Computed values

## SiIOC(CH3)(CHC(CH3)(O)) adsorbed on Si-terminated IrSi(011) (axes b < a < c)
optB88-vdW//rev-vdW-DF2 results
remark: the same calculation in rev-vdW-DF2 missed its lab check
formation energy relative to CH4(g), H2O(g), SiH4(g), HI(g) and H2(g): 0.65 eV

## bare Ru(0001), reaction HfCp2Cl2 → Hf(C5H5)2Cl* + Cl* (HfCp2Cl2 = dichlorobis(cyclopentadienyl)hafnium) at a full inhibitor layer of bis(dimethylamino)dimethylsilane (bound by SiMe2(NMe2)2 → SiC6H17N2* + ½ H2; 1.9 per nm²), 1.57 nm² cell, gas at 10 Pa
transition-state theory on optB88-vdW//r²SCAN+rVV10 results
remark: not checked against measurements; a product has no bond to the surface, and might desorb; an unconfirmed saddle; its electronic state is in doubt; the inhibitors move aside, over an unknown barrier; the product can fall back, so it assumes a further step that takes 1 s; with estimated vibrations
log10 of the site-normalized net reaction rate in s⁻¹ at 150 °C, with competing channels neglected: -18.1
log10 of the site-normalized net reaction rate in s⁻¹ at 250 °C, with competing channels neglected: -17.4
log10 of the site-normalized net reaction rate in s⁻¹ at 350 °C, with competing channels neglected: -16.9

## Al3Sc (space group Pm-3m, cubic), randomly placed interstitial H atoms, 5.8 per 100 lattice sites, initial site selected by a machine-learning potential
r²SCAN on PBEsol geometries results
remark: the interstitials may not be on their most stable site
approx. Sc share of PDOS(EF): 68 %
approx. Al share of PDOS(EF): 32 %
approx. H share of PDOS(EF): 1 %

## the Al-terminated θ-CuAl2(110) / C54 TiSi2(001) junction, listed from the bottom up, strained by up to 1.4%, each crystal's close-packed rows turned from the last one's by 1°, with a the shortest axis and c the longest
PBEsol results
remark: the same calculation in r2SCAN missed its lab check; an idealized interface; a lower structure may exist
W_adh for CuAl2 (bottom)/TiSi2 (top): 2.75 J/m2

## gaseous Mo(O)H, name: hydridooxomolybdenum
binary-encounter-Bethe (BEB) theory on Hartree-Fock orbitals with an ωB97M-V threshold results
remark: not checked against measurements; Hartree-Fock's electronic state may differ from DFT's
total electron ionization cross section at 10 eV: 0.216 Å²
total electron ionization cross section at 12 eV: 0.515 Å²
total electron ionization cross section at 15 eV: 1.35 Å²
total electron ionization cross section at 20 eV: 2.86 Å²
total electron ionization cross section at 30 eV: 4.77 Å²
total electron ionization cross section at 50 eV: 6.19 Å²

## free pair of neutral titanium and bismuth atoms, ΔE = E_pair − ΣE_atom, lowest electronic state identified
scalar-relativistic ωB97M-V results
remark: not checked against measurements
potential energy of interaction with the atoms 0.3 Å apart: 10223.8 eV
potential energy of interaction with the atoms 0.35 Å apart: 6843.2 eV
potential energy of interaction with the atoms 0.4 Å apart: 4691.2 eV
potential energy of interaction with the atoms 0.45 Å apart: 3325.8 eV
potential energy of interaction with the atoms 0.5 Å apart: 2429.4 eV
potential energy of interaction with the atoms 0.6 Å apart: 1358.4 eV

## CaGe (space group Cmcm), axes c < a < b
r2SCAN results
lattice constant a: 4.558 Å
unit-cell edge length b: 10.786 Å
lattice parameter c: 4.006 Å
measured: a = 4.57, b = 10.832, c = 3.998 Å (single crystal, 200 K, single-crystal X-ray diffraction, on the paper's own axes)

## Ga(C4H4O4)(H2O)5⁺ (aq), octahedral, singlet, ligand bound by 1 carboxyl O; ligand, in any protonation state: succinate
B3LYP-D4/C-PCM with no outer waters results
r(Ga–O_carboxyl): 1.936 Å
shortest Ga–OH2 bond length: 1.991 Å
longest Ga–O(aqua) distance: 2.027 Å

## fluorinated β-Ga2O3(010), with 11.6 F per nm², ligand transfer F* + SnCl4 → Cl* + SnFCl3, which hands Cl to a top Ga atom (originally bonded to 3 F and 2 O), 1.37 nm² cell
ωB97M-V//r²SCAN+rVV10 results
remark: r2SCAN+rVV10 missed its lab check on barriers; a higher saddle may lie on the way; a lower path may exist; the barrier may be largely the molecule's release from another site; the surface is metastable, as it has a lower form
activation barrier relative to the adsorbed state: 0.61 eV
transition state energy with respect to the separated reactants: -0.73 eV
reverse activation barrier relative to the adsorbed products: 0.77 eV
overall activation barrier including product desorption (maximum energy increase from any state to a subsequent one): 1.47 eV

## the gas-phase dissociative electron attachment e⁻ + GaMe2(nBu) → GaMe2⁻ + nBu
B2GP-PLYP-D3(BJ)//ωB97X-D3(BJ) results
remark: not checked against measurements
thermochemical threshold at 0 K: 2.12 eV

## trivalent silicon defect (neighbors: 2 Ge + 1 Si) near the interface of Si-lattice-matched strained Si0.75Ge0.25(001) with a HfO2-on-SiO2 dielectric, 0.6 Å into the Si0.75Ge0.25 from interface 4, the lower (001) face of Si0.75Ge0.25 against SiO2, total charge 0, reaction: Si• + H2 → Si-H + H
r2SCAN results
remark: one path at one site in one model; the released atom ends up bonded, not free; an end point may not be fully relaxed; the same calculation in HSE06 missed its lab check
energy of the initial state with respect to the neutral dangling bond plus free H2: 0.29 eV
transition-state energy relative to the isolated neutral dangling bond and gas-phase H2: 1.27 eV
reaction energy referenced to isolated reactants, with the products fully separated: 1.32 eV

## otherwise H-covered InN(0001), reaction In(CH3)3(g) + NH2* → NH(In(CH3)2)* + CH4(g) (exchange with a surface group; the two bonds swap partners) at a surface In atom, H on three top atoms in four, a neighbouring In bears H, 1.30 nm² cell
transition-state theory on r²SCAN+rVV10 results
remark: not checked against measurements; a lower path may exist; the surface rearranged as it relaxed
lg(r/s⁻¹) per free surface site, gas → TS, 1 Torr, 400 °C: -3.7
lg(r/s⁻¹) per free surface site, gas → TS, 1 Torr, 550 °C: -3.0
lg(r/s⁻¹) per free surface site, gas → TS, 1 Torr, 700 °C: -2.5
log10 of the rate constant in s⁻¹ from the adsorbed state at 400 °C: 4.7
log10 of the rate constant in s⁻¹ from the adsorbed state at 550 °C: 6.0
log10 of the rate constant in s⁻¹ from the adsorbed state at 700 °C: 7.0

## SrZnSb2 (space group Pnma), r2SCAN structure, axes b < c < a
LAK results
remark: without dispersion, so weakly bound layers or chains may lie too far apart; its Fermi surface is small, so slight doping could change this greatly
ρ₀λ product along a (constant mean free path approximation): 393 ×10⁻¹⁶ Ω m²
b-axis ρ₀λ figure of merit in the constant-mean-free-path approximation: 333 ×10⁻¹⁶ Ω m²
c-axis ρ₀λ figure of merit in the constant-mean-free-path approximation: 382 ×10⁻¹⁶ Ω m²
ratio λ/⟨σ⟩ of mean free path to direction-averaged conductivity (constant λ): 367 ×10⁻¹⁶ Ω m²

## free pair of neutral copper and technetium atoms, lowest-energy electronic solution found, classical scattering integral over the repulsive part of the pair potential, energy as ECM
scalar-relativistic r²SCAN results
remark: not checked against measurements
momentum transfer cross-section σmt at a collision energy of 100 eV: 3.89 Å²
momentum transfer cross-section σmt at a collision energy of 300 eV: 2.46 Å²
momentum transfer cross-section σmt at a collision energy of 1000 eV: 1.39 Å²
momentum transfer cross-section σmt at a collision energy of 3000 eV: 0.757 Å²

## gas-phase dissociative electron attachment e⁻ + SiHMe3 → SiHMe2⁻ + CH3
r²SCAN-D4//ωB97X-D3(BJ) results
remark: not checked against measurements
thermochemical threshold at 0 K: 2.79 eV

## model SiOCH: methylated a-SiO2, 2.8 Si-CH3 nm⁻², 1.4 OH nm⁻², reaction [C2H3O2]* + Ru(EtCp)(NC4H4) → EtCp* + [C2H3O2]Ru(NC4H4) (Ru(EtCp)(NC4H4) = (ethylcyclopentadienyl)(pyrrolyl)ruthenium) at a full inhibitor layer of acetic acid (bound by AcOH + OH* → C2H3O2* + H2O; 0.7 per nm²), 1.45 nm² periodic slab model
ωB97M-V//r²SCAN+rVV10 results
remark: not checked against measurements; one patch of a glass that a learned potential made; the by-product is still bonded; the slab may have a lower form
reaction energy to the intermediate prior to byproduct loss, referenced to infinitely separated reactants: 2.29 eV

## 4H-SiC(0001), with one H on each top Si atom, after adsorbing 6.1 O per nm², in-plane supercell area: 0.98 nm2
HSE06//r²SCAN+rVV10 results
remark: a rebuilt layer, which a real surface needn't reach; on the hexagonally stacked one of this polytype's two terraces; r2SCAN+rVV10 missed its lab check on level shifts; this coverage is unstable against its neighbours, or a lower structure was missed
HOMO level of the slab's upper half relative to vacuum: -4.96 eV
LUMO energy of the top half of the slab with respect to the vacuum level: -1.65 eV

## out-diffusion of hydrogen at the (111) face of rhodium, the most weakly bound atom of an adsorbed layer of 14.2 H atoms/nm² (8 per cell), with the others left on the surface, from its most stable site up to 2.15 Å deep to that on the surface, no tunneling
rev-vdW-DF2 + harmonic transition-state theory results
remark: not checked against measurements
log₁₀ k (T = 200 °C, k in s⁻¹): 10.4
log₁₀ k (T = 300 °C, k in s⁻¹): 10.9
log₁₀ k (T = 400 °C, k in s⁻¹): 11.2

## one adsorbed Ru atom on an W(211) substrate
transition-state theory on r²SCAN+rVV10 with PBEsol's prefactor results
remark: this method missed its lab check on barriers; the program warned about an electronic state; the slab's magnetism may be an artefact
rate constant k_hop(25 °C) per path, easiest direction: 2.9 s⁻¹
rate constant k_hop(100 °C) per path, easiest direction: 740 s⁻¹
rate constant k_hop(250 °C) per path, easiest direction: 400000 s⁻¹
rate constant k_hop(400 °C) per path, easiest direction: 1.3e+07 s⁻¹

## SiCl4 on clean α-Al2O3(1-102), undissociated, 0.82 molecules/nm²
HSE06-D3//r²SCAN+rVV10 results
remark: not checked against measurements; a bond of the surface opens
ΔE_ads (negative means binding): -2.24 eV

## Ag at the Σ9 (221)[1-10] symmetric tilt boundary in face-centred cubic Cu, on Cu sites, solute coverage 2.61 atoms/nm²
r2SCAN results
minimum Ag-Cu distance: 2.46 Å
silver solute charge by Bader partitioning: -0.09 e
grain boundary expansion relative to the clean boundary, measured along the boundary normal: 0.09 Å

## H_i defect in amorphous In-Ga-Zn oxide, cation ratio In:Ga:Zn = 1:2:1, 171-atom supercell, sample 6
HISS + transition-state theory with r²SCAN prefactors results
remark: a learned potential made the glass; the activation energy is too high, to judge by measurements
log10 D (cm²/s) at 100 °C, q = +1: -19.4
log10 D (cm²/s) at 200 °C, q = +1: -15.6
log10 D (cm²/s) at 300 °C, q = +1: -13.1
log10 D (cm²/s) at 400 °C, q = +1: -11.4

## amorphous oxide with a metal composition of In:Ga:Zn = 5:1:3, Zn atom (bonded to 4 O; 3.53 Å from the defect) at an O vacancy (charge 0; the missing O was bonded to 1 Ga and 2 Zn; nearest metals Ga at 1.6 Å, Zn at 1.7 Å, Zn at 1.8 Å, In at 3.0 Å and Ga at 3.4 Å)
HSE06 on r²SCAN geometries results
remark: such values missed their lab check; a learned potential made the glass
⁶⁷Zn quadrupole coupling C_Q (eQV_zz/h): 41.6 MHz

## amorphous oxide with a metal composition of In:Ga:Zn = 1:1:2, O atom (bonded to 4 Zn; 3.48 Å from the defect) at an O vacancy (charge +2; the missing O was bonded to 1 Ga and 2 Zn; nearest metals Zn at 1.9 Å, Zn at 2.1 Å, Ga at 2.6 Å, Ga at 3.1 Å and Zn at 3.2 Å)
HSE06 on r²SCAN geometries results
remark: such values missed their lab check; a learned potential made the glass
NQCC C_Q for ¹⁷O: -1.76 MHz

## amorphous HfO2 on monolayer WS2, O atom (bonded to 2 Hf at 1.92 to 1.97 Å with an angle of 136°; 6.6 Å into the amorphous HfO2 from the interface) in a stack
HSE06 on HSE06+D3(BJ) geometries results
remark: one small model of the interface
ground-state O partial charge from intrinsic atomic orbitals: -0.72 e

## polar orthorhombic (Pca21) Hf0.25Zr0.75O2 with uncompensated vacancies on 3.12% of the O sites, stress-free, one quasi-random Zr24Hf8O62 cell, uniform polarization reversal with the polar and spacer layers swapping roles
r²SCAN+rVV10 results
remark: not checked against measurements; an electronic state is unsure
spontaneous polarisation along c, taken as half the switched charge: 54.9 μC/cm2

## pristine (-111) facet of m-HfO2, C atom (bonded to 3 H and C; one of 2 alike) of intact adsorbed acetylacetone (enol), coverage 0.76 × 10¹⁴ cm⁻²
HSE06 ΔSCF on r²SCAN+rVV10 geometries results
remark: not checked against measurements; at best metastable, as a reacted form is lower
C 1s binding energy shift relative to C bonded to 3 H and C in gas-phase Hacac (1.49 Å from its heavy neighbor): -1.20 eV

## Ta(NH2)F5 on N-terminated ε-TaN(10-11)
rev-vdW-DF2 results
remark: a bond is so stretched that an adsorbate may be little more than its pieces; some starts fell apart, so it may be short-lived
minimum adsorbate–surface Ta–N distance: 2.09 Å
minimum Ta(ads)-Ta(surf) bond distance: 3.14 Å
minimum adsorbate–surface F–Ta distance: 2.06 Å
minimum adsorbate–surface N–Ta distance: 2.20 Å
maximum Ta-F bond length within the adsorbate: 2.24 Å
internal Ta-N bond length of the adsorbate: 2.17 Å

## the aqueous cleavage of the Si-N bond of Si(OSiH3)3-NHSiH3 (a cluster model of silicon oxynitride) by H3PO4, 3 further explicit waters, etchant at 1 mol/L, associative path
ωB97M-V/SMD//B3LYP-D4 results
remark: this method missed its lab check; ωB97M-V's Si-N barriers are far below those from measured etch rates
ΔG‡ at 25 °C (maximum rise in G from the reactants or any prior minimum): 56.5 kJ/mol
lg(k/s⁻¹) per bond from Eyring theory at 25 °C and c(etchant) = 1 mol/L: 2.9
Eyring log(k2/M⁻¹ s⁻¹) per bond at 25 °C and infinite dilution: 2.9

## MnCl(CO)⁻ formation through loss of neutral CO in DEA to gaseous MnCl(CO)2
r²SCAN-D4//ωB97X-D3(BJ) results
remark: not checked against measurements
thermochemical threshold at 0 K: -0.60 eV

## acetylacetonate transfer from adsorbed Al(acac) to the Mo(321) surface to leave a bare Al adatom, acac: acetylacetonate
optB88-vdW//rev-vdW-DF2 results
remark: the same calculation in rev-vdW-DF2 missed its lab check; the saddle has no imaginary mode on a rigid slab; DFT didn't follow the whole path
forward barrier Ea,fwd, referenced to the adsorbed reactant: 0.97 eV

## one Ni atom on free-standing monolayer 1H-TaS2 with two S vacancies, one in each face and as close as they can be, at the transition state for passing through
rev-vdW-DF2 results
perpendicular distance from the mid-plane of the sheet: 0.00 Å
net atomic charge of Ni from Bader analysis: -0.66 e
m_Hirshfeld(Ni): 0.00 μB
total magnetic moment: 0 μB
shortest Ni-Ta distance: 2.33 Å
energy cost of deforming the sheet: 0.61 eV